First-principles data

orthorhombic tantalum manganese germanide (TaMnGe) (Pnma, No. 62)
functional: r²SCAN with spin-orbit coupling, self-consistent
self-consistent anisotropy constant K in r2SCAN: 1.46 MJ/m³
self-consistent anisotropy energy per magnetic atom in r2SCAN: 0.403 meV

orthorhombic Sc2Mn4SiP2 (Amm2, No. 38)
functional: DFT-r2SCAN
density: 4.94 g/cm³
cohesive energy: 4.40 eV/atom
states at Fermi level: 0.41 per eV per atom

NbOs2Ir (R-3m), no spin
functional: DFT-r2SCAN
energy of formation: -0.30 eV per atom

Li5SiN3 (Imm2)
functional: DFT-HSE06
theoretical least direct gap: 3.64 eV

tetragonal manganese gallium germanide (MnGaGe) (P4/nmm, No. 129)
functional: DFT-PBE
energy of formation: -0.09 eV per atom

B20 PtAl
functional: DFT-r2SCAN
bulk modulus: 204 GPa

rhombohedral zinc molybdenum nitride (ZnMoN2) (R3m, No. 160)
functional: DFT-r2SCAN
volume: 10.3 Å³ per atom

tetragonal yttrium iron boride (YFe2B2) (I4/mmm, No. 139)
functional: DFT-r2SCAN
density: 6.19 g/cm³
energy above competing phases: 47 meV/atom
cohesive energy: 5.51 eV/atom
states at Fermi level: 0.33 per eV per atom

hexagonal potassium copper selenide (KCuSe) (P6_3/mmc, No. 194)
functional: HSE06 with spin-orbit coupling
theoretical band gap: 1.30 eV

orthorhombic bismuth selenide (BiSe) (Pnnm, No. 58)
functional: r²SCAN+rVV10
volume: 30.2 Å³ per atom
experiment: BiSe (Fm-3m): volume = 26.87 Å³/atom (diffraction)

orthorhombic tantalum boride (Ta5B6) (Cmmm, No. 65)
functional: DFT-PBE
net moment: 0.00 μB per atom

triclinic (C4H6O4)(Br2) (P-1, No. 2)
functional: r²SCAN+D4
density: 2.31 g/cm³